Computed values

Crystal; Space group; System; observed; Functional; Remark; Result
Al4 Ga1 N2 P3; No. 119; biaxial ε_∥ = -3.6%, (001) plane; -; r²SCAN; -; V/N 15.2 Å^3/atom
ordered BaS0.5Se0.5; No. 166; constrained to the Pb2SSe lattice; -; HISS+SOC; -; theoretical smallest direct gap 2.474 eV
Ga1 In3 N7 Sc3; No. 160; biaxial ε_∥ = -0.5%, (0001) plane; -; HSE03; -; theoretical band gap E_g 1.48 eV
ScCu5; F-43m; -; -; r²SCAN-L; -; E_form -0.16 eV atom⁻¹
Hf1 P2; No. 129; -; -; OFR2; -; E_form -0.97 eV atom⁻¹
TiCr3; Immm; -; -; PBEsol; -; theoretical band gap E_g 0.00 eV
Au1 K3 O2; No. 72; -; -; HSE06; -; theoretical smallest direct gap 3.409 eV
In1 N4 Sc1 Y2; No. 25; uniaxial [001] strain of -2.4%; -; PBEsol on HSE06 bands + SOC; -; "electron mobility (directional average, 300 K) 209.4 cm2/V·s; electron mobility μ_e in the loading direction at T = 300 K 303.3 cm2/V·s; mean transverse electron mobility (⊥ to the loading axis, 300 K) 162.6 cm2/V·s; hole mobility at 300 K averaged over x, y and z 103.3 cm2/V·s; longitudinal hole mobility μ_h (along the stress, T = 300 K) 208.2 cm2/V·s; average hole mobility perpendicular to the stress at 300 K 50.80 cm2/V·s"
N4 Ti4 Zr1; No. 87; biaxial ε_∥ = -1.5%, (001) plane; -; MACE-MPA-0 (machine-learned potential); -; "strain energy 8.056 meV per atom; mean biaxial stress (tension positive) -7.945 GPa"
RhCu2; P-62m; -; -; PBEsol; without LO-TO splitting; ω_max(Γ) 251 cm^-1
Al1 Ga1 In4 P6; No. 156; -; -; optB88-vdW; -; theoretical band gap E_g 0.47 eV
Ag6 Ba1 Mg4 Sr1; No. 191; -; -; optB86b-vdW; doubtful: it includes the strain energy of another functional's geometry; E_mix (ref. SrMg2Ag3 and BaMg2Ag3, both P6/mmm) -1.246 meV per atom
ordered Hf0.5Zr0.5S2; No. 164; biaxial ε_∥ = +1.5%, (0001) plane; -; r²SCAN+D3(BJ); -; ε_zz (z normal to the (0001) plane) -0.684 %
AlBN2; R3m; at 10 GPa; -; SCAN; -; V/N 7.8 Å^3/atom
Ta2 Ti1 W1; No. 123; constrained to the TiTa2Cr lattice; -; r²SCAN; -; "density of electronic states g(E) within roughly 0.2 eV on either side of the Fermi level 1.252 states/eV per atom; avg. Fermi velocity v_F 4.287 10⁵ m/s"
Al2 In1 N5 Sc2; No. 44; -; -; HSE06; -; E_form -1.22 eV atom⁻¹
hcp Pd; No. 194; -; -; TPSS; -; density of electronic states g(E) within roughly 0.2 eV on either side of the Fermi level 2.347 states/eV per atom
S2 Se4 Sn3; No. 156; under uniaxial strain of +1% in the [0001] direction, other dimensions fixed; -; SevenNet-l3i5+D3(BJ) (machine-learned potential); without LO-TO splitting; ω_max(Γ) 297 cm^-1
O6 Ta2 Zn1; No. 136; uniaxial [001] strain of -1.5%; -; r²SCAN+D3(BJ); -; "average high-frequency dielectric constant 5.091; zero-frequency electronic refractive index (directional average) 2.256; refractive index difference n_e − n_o 0.072"
KRbIn2As2O; Cm; +0.75% shear strain between [010] and [100]; -; PET-MAD-S 1.6 (machine-learned potential); -; "strain energy 0.091 meV per atom; τ 0.145 GPa"
Ba2BiNbO6; C2/m; -; -; r²SCAN; -; E_form -2.75 eV atom⁻¹
Bi2 Hf3 P2 Ti1; No. 156; -; -; WC; doubtful: it includes the strain energy of another functional's geometry; E_form -0.87 eV atom⁻¹
Ta5 W1; No. 164; -; -; HSE06; without LO-TO splitting; ω_max(Γ) 177 cm^-1
Hg2 S2 Se3 Zn3; No. 160; -; -; r²SCAN; -; reciprocal of the direction-averaged inverse hole effective mass 0.215 m_0
P1 Rb1 Zn1; No. 194; -; -; HSE06; -; theoretical band gap E_g 1.45 eV
Ag2Ga2SSe3; C2; -0.8% biaxial strain in the (001) plane; -; HSE06; -; theoretical band gap E_g 1.61 eV
Cd2 Hg1 S2 Te1; No. 44; biaxial ε_∥ = +1.5%, (010) plane; -; HSE06; -; "maximum distance from Hg to its first-shell neighbors 2.807 Å; ε_zz (z normal to the (010) plane) -1.332 %"
Ga2 In2 S1 Se2 Te1; No. 8; -; -; r²SCAN+D3(BJ); -; conduction-band effective mass 0.18 m_0
Ca4PAsI2; P2/m; -; -; r²SCAN; -; theoretical band gap E_g 1.87 eV
Cl6 Rb1 Re1; No. 148; (10-10) in-plane biaxial strain of +1%, no out-of-plane cell relaxation; -; PBEsol; -; "density of electronic states g(E) within roughly 0.2 eV on either side of the Fermi level 0.581 states/eV per atom; spin polarization P close to the Fermi level 99.98 %; maximum site-projected spin moment 1.253 μ_B; strain energy 0.493 meV per atom; mean biaxial stress (tension positive) 0.262 GPa"
Cd1 Hg1 Se8 Zn6; No. 156; constrained to the CdHgZn6S8 lattice; -; DD-r²SCANH; -; theoretical band gap E_g 1.87 eV
LiGaS2; I-42d; on the lattice of LiInS2; unstrained LiGaS2 (Pna21): band gap = 3.93 eV (300 K, optical absorption); HSE06; -; theoretical smallest direct gap 3.585 eV